Calculated properties

When Lu2Si2O7 in C2/m is calculated with r²SCAN, quasi-harmonic to first order, the mean linear thermal expansion from 300 to 1000 K by r2SCAN is 3.2 10⁻⁶/K, the thermal pressure coefficient at 300 K by r2SCAN is 0.93 MPa/K, the thermal expansion along a at 300 K by r2SCAN is 2.9 10⁻⁶/K, the thermal expansion along b at 300 K by r2SCAN is 2.9 10⁻⁶/K and the thermal expansion along c at 300 K by r2SCAN is 0.2 10⁻⁶/K. Measurements on Lu2Si2O7 (C2/m) find a linear thermal expansion coefficient of 5.4 10⁻⁶/K (polycrystal, 295 to 1523 K, dilatometry up to 1250 °C).